Simulation summary

Formula & Symmetry & Case & Method & Computed VBM–CBM gap [eV] & measured \\
\hline
CsBiO2 & C2/c & keeping the RbBiO2 lattice & PBEsol0 & 3.87 & - \\
w-boron nitride & - & - & DFT (PBEsol) & 4.92 & BN (P63/mmc): optical gap 5.96 eV (deep-UV photoluminescence) \\
Al2PSb & R3m & - & r2SCAN meta-GGA & 0.88 & - \\
Rb4SeS4 & P-43m & - & DFT-LDA & 1.40 & - \\
Cu2MnBr6 & - & sheet, +0.75% biaxial strain in its plane & DFT-LDA & 0.16 & - \\
Ti3CoPd2Ge3 & Amm2 & -1% [001] uniaxial strain & r2SCAN meta-GGA & 0.00 & - \\
Cd7S5Se2 & R3m & +2% axial strain along [1-100] at fixed cross-section & DFT (PBEsol) & 0.49 & - \\
GeTeO4 & Cmmm & keeping the SnTeO4 lattice & HSE06@PBE & 0.98 & - \\
InGaAl3As5 & R3m & - & r2SCAN meta-GGA & 0.77 & - \\
IrNi3GeSi3 & Pm & - & optB88-vdW & 0.00 & - \\
BiSb3Se4Te2 & Pm & +2.4% biaxial strain in the (001) plane, other dimensions held & PBE+D3 & 0.39 & - \\
GeSi2 & I-4m2 & biaxial ε∥ = -1%, (001) plane & HSE06 hybrid DFT & 1.04 & - \\
Ca2SbTaO6 & I4/m & - & AM05 & 1.69 & - \\
AgAlZr2O6 & Pmm2 & at 5 gigapascals & HSE06@PBE & 3.15 & - \\
Pb2InVO6 & Pmm2 & - & DFT (PBE) & 1.21 & - \\
BaSrHfSnO6 & Pmmm & -1.6% [010] uniaxial strain & r2SCAN meta-GGA & 4.36 & - \\